hexagonal Ni2Si | DFT-PBEsol | E_f -0.6 eV atom⁻¹ [measured: Ni2Si (orthorhombic, Pnma): formation enthalpy -34.1 kcal/mol (298 K)]
Cu3Te2S (No. 63) | hybrid DFT (HSE06) | atomic volume 22 Å³/atom
Sr3TiO5 (No. 140) | DFT (r2SCAN) | calculated Kane parameter E_p for the transition across the lowest direct bandgap 0.00 eV
MoSi2O6 (No. 15) | r2SCAN+U | net magnetic moment μ 0.2 μB per atom
half-Heusler TiPtGe | HSEsol | optical dielectric constant 15.65 | min ω_opt(Γ) 210 1/cm | frequency of the highest optical mode at the Γ point (LO–TO splitting included) 289 1/cm
(100)-oriented Na6GaGe2 surface (No. 12) | r2SCAN+rVV10 | E_surf 0.2 J m-2
orpiment (As2S3) | r2SCAN+rVV10 | calculated energy band gap 2.1 eV [measured: band gap 2.5 eV (monoclinic)]
Cs3Bi7Se12 (Cm) | phonons at Γ and the response to a field (r2SCAN) | total (electronic + ionic) dielectric constant passed to AMSET 46.5 | effective polar-mode energy E_po 18 meV
Ca3ZnTe4 (No. 215) | r2SCAN+rVV10 | atomic volume 39 Å³/atom
ilmenite-type NaNbO3 | hybrid DFT (HSE06) | calculated energy band gap 5.7 eV [measured: NaNbO3 (Pbcm): band gap 3.48 eV]
Ba2OTe (No. 129) | hybrid DFT (HSE06) | smallest HSE06 direct gap between the first and second conduction bands near the band edge (up to 5 eV) 0.80 eV | HSE06 max(m*_DOS,e, m*_DOS,h) 1.414 m0
GdTaSi (No. 129) | DFT-PBEsol | average transport spin polarization P (phonon scattering only) 8 % | maximum current spin polarization in any direction (electron–phonon scattering only) 72 % | magnitude of the average transport spin polarization (electron–phonon scattering only) 8 % | smallest principal value of the phonon-limited resistivity tensor at room temperature 14.11 μΩ-cm
Ti3Al3C (Fd-3m), (211) surface | DFT (r2SCAN) | E_surf 1.8 J m-2
Nb2VB6 (No. 191) | DFT-PBEsol | smallest principal value of the phonon-limited resistivity tensor at room temperature 9.44 μΩ-cm | ρ_max/ρ_min over crystal directions 1.35 | electron-phonon resistivity at 77 K in the Ziman approximation 0.68 μΩ-cm | relative temperature coefficient of the electron-phonon resistivity, d(ln ρ)/dT, at room temperature 0.462 % per K | Drude scattering time τ at room temperature 10.9 fs | ħω_p (PBEsol) 6.60 eV
hexagonal VB2 | isotropic Eliashberg theory in r2SCAN | superconducting critical temperature T_c (isotropic Migdal–Eliashberg, r2SCAN) 0.0 K
Mg2Nb2O7 (No. 12) | G0W0 with spin-orbit coupling | calculated energy band gap 5.9 eV
La2Mn2O3Se2 (I4/mmm) | hybrid DFT (HSE06) | calculated minimum vertical gap between the valence and conduction bands 3.04 eV
Zr4Cu3 (No. 139) | DFT (r2SCAN) | crystallographic density D_x 7.23 g cm⁻³ | ΔE vs. competing phases 38 meV atom⁻¹ | cohesive energy E_c 5.03 eV atom⁻¹ | total DOS at the Fermi energy 0.68 per eV per atom
BaHgS2 (No. 26) | hybrid DFT (HSE06) | calculated minimum vertical gap between the valence and conduction bands 2.03 eV | bandgap calculated with spin–orbit coupling (SOC) 1.95 eV
LiRhTiO4 (Imma) | hybrid DFT (HSE06) | calculated minimum vertical gap between the valence and conduction bands 2.81 eV | bandgap calculated with spin–orbit coupling (SOC) 2.80 eV | crystallographic density D_x 5.00 g cm⁻³ | ΔE vs. competing phases -30 meV atom⁻¹ [measured: LiRhTiO4 (spinel, Fd-3m): density 4.94 g/cm³ (X-ray)]
BaSi2O5 (No. 15) | G0W0@r2SCAN (with r2SCAN's spin-orbit coupling added) | calculated direct QP gap (G₀W₀+SOC) 7.97 eV | calculated difference between the direct and fundamental band gaps (G0W0+SOC) 0.00 eV
chalcopyrite MgGeP2 | Slack's formula on r2SCAN's elastic constants | κ_L (Slack, 300 K) 6.5 W/(m K)
chalcopyrite LiGaTe2 | r2SCAN+rVV10 | compression modulus 31 GPa
ScTi3 (No. 194) | Meep, on r2SCAN | polarization extinction ratio (PER) of the wire grid at 193 nm 9.0 dB | wire-grid polarizer transmittance at 193 nm 21 %
Ge2AsTe3 (Immm) | r2SCAN+rVV10 | atomic volume 26 Å³/atom
Zr5Si3N (No. 193) | DFT (r2SCAN) | crystallographic density D_x 6.04 g cm⁻³ | ΔE vs. competing phases 0 meV atom⁻¹ | cohesive energy E_c 6.42 eV atom⁻¹ | total DOS at the Fermi energy 0.36 per eV per atom
Ni6GaSi (Fm-3m), (110) surface | DFT (r2SCAN) | work function φ 4.3 eV
AcGaO3 (No. 221), carriers: holes | HSE06 with spin-orbit coupling where it matters, at 300 K | valence-band DOS effective mass m_d* from HSE06 6.18 m0
Tl3VS4 (No. 217) | DFT (r2SCAN) | calculated energy band gap 2.2 eV [measured: optical gap 1.8 eV (optical transmittance edge)]
Ba2CrNbO6 (No. 166) | DFT (r2SCAN) | crystallographic density D_x 6.21 g cm⁻³ | ΔE vs. competing phases 49 meV atom⁻¹ | cohesive energy E_c 6.11 eV atom⁻¹
Bi2O2Se (I4/mmm) | r2SCAN+rVV10 | E_f -1.1 eV atom⁻¹ [measured: formation enthalpy -438 kJ/mol (give or take 0.035, at 298 K, from decomposition pressures)]
Cs3Au7 (Cmmm) | the Boltzmann equation for a metal (on r2SCAN's electron-phonon coupling, with PBEsol's spin-orbit correction) | r2SCAN electron mean free path at room temperature, including any spin-orbit correction 7.0 nm | phonon contribution to the electrical resistivity at room temperature at the r2SCAN level, with any spin-orbit coupling (SOC) correction included 78.07 μΩ-cm | electrical resistivity of a square nanowire 8 nm wide at room temperature (r2SCAN, with any SOC correction) 60.5 μΩ-cm | Drude momentum relaxation time of electrons at room temperature in r2SCAN, with any spin-orbit coupling correction included 8.8 fs | ρ_max/ρ_min over crystal directions 4.00 | smallest principal value of the phonon-limited resistivity tensor at room temperature 41.03 μΩ-cm